Computed values

We ran r²SCAN on AuAg2Pt3Ca3Sr3 [C2, monoclinic] and found that its volume is 26.3 Å³/atom.
We ran PET-OMat-S (machine-learned potential) on Al6AgLa [P4/mmm, tetragonal] and found that its volume is 20.5 Å³/atom.
Experimentally, unstrained BiBa2SbO6 (R-3) has a volume of 15.66 Å³/atom (diffraction). We ran r²SCAN on rhombohedral BiBa2SbO6 (-1% (0001) biaxial strain) and found that its volume is 15.6 Å³/atom.
We ran r²SCAN on KRhTeSe [R3m] and found that its volume is 25.6 Å³/atom.